ZrTiSi2 (P21/m), +1% biaxial strain in the (100) plane / WC / density of states within about 0.2 eV of the Fermi level 0.291 states/eV per atom
Hf2Ti2VN5 (C2/m), +1% biaxial strain in the (001) plane / PBEsol / density of states within about 0.2 eV of the Fermi level 0.397 states/eV per atom / energy relative to the unstrained cell 3.602 meV/atom / mean in-plane stress, positive in tension 5.832 GPa
V<sub>6</sub>GeSi (Pm-3), -1% axial strain in the [001] direction / PBE / density of states within about 0.2 eV of the Fermi level 1.402 states/eV per atom / energy relative to the unstrained cell 0.655 meV/atom / uniaxial stress, positive in tension -1.935 GPa
sudburyite (PdSb) (P63/mmc), started as P63/mmc / PBE / density of states within about 0.2 eV of the Fermi level 0.474 states/eV per atom
Cu<sub>2</sub>Te (Fm-3m) / PBE (remark: doubtful) / density of states within about 0.2 eV of the Fermi level 0.059 states/eV per atom
face-centered cubic Ti, +1.6% axial strain in the [110] direction / PBE / density of states within about 0.2 eV of the Fermi level 1.748 states/eV per atom / mean Fermi velocity 3.338 10⁵ m/s / energy relative to the unstrained cell 1.259 meV/atom / uniaxial stress, positive in tension 1.721 GPa
Ti4TeS3 (P-6m2), +1.5% shear strain between [1-100] and [11-20] / PBE / density of states within about 0.2 eV of the Fermi level 0.624 states/eV per atom / energy relative to the unstrained cell 0.671 meV/atom / shear stress 0.876 GPa
FePt2Ni (P4/mmm) / PBE / density of states within about 0.2 eV of the Fermi level 0.845 states/eV per atom / mean Fermi velocity 3.427 10⁵ m/s / spin polarisation near the Fermi level -55.39 % / largest spin moment on one atom 3.177 μB / Drude plasma energy (mean over directions) 5.904 eV / Drude plasma energy (in the basal plane) 6.037 eV
CrAu<sub>4</sub> (I4/m), +1% axial strain in the [100] direction / r2SCAN / density of states within about 0.2 eV of the Fermi level 0.387 states/eV per atom / spin polarisation near the Fermi level 20.65 % / largest spin moment on one atom 3.898 μB; vs expt.: unstrained CrAu4 (Au4X structure, I4/m): ordered moment 3.2 μB (for Cr, literature magnetic measurement)
GeSi<sub>3</sub>C<sub>6</sub> (Cm), -1% (001) biaxial strain / GFN1-xTB (tight binding) (remark: doubtful: it relaxed to a cell whose proportions differ from the given one's by over 8%) / density of states within about 0.2 eV of the Fermi level 0.365 states/eV per atom / energy relative to the unstrained cell 1.385 meV/atom / mean in-plane stress, positive in tension -2.583 GPa
TaSiC2 (P3m1), -2.4% uniaxial strain along [0001] / PBEsol / density of states within about 0.2 eV of the Fermi level 0.244 states/eV per atom / energy relative to the unstrained cell 7.334 meV/atom / uniaxial stress, positive in tension -7.978 GPa
Al / r2SCAN / density of states within about 0.2 eV of the Fermi level 0.356 states/eV per atom / mean Fermi velocity 15.29 10⁵ m/s / shear modulus (Hill average) 44.55 GPa / Young's modulus (Hill average) 115.3 GPa / elastic constant C11 145.0 GPa / elastic constant C12 67.06 GPa; vs expt.: shear modulus 25.5 GPa (fcc), Young's modulus 70 GPa (fcc), C11 112 GPa (single crystal, 293 K), C12 61.3 GPa (cubic, single crystal, 298 K)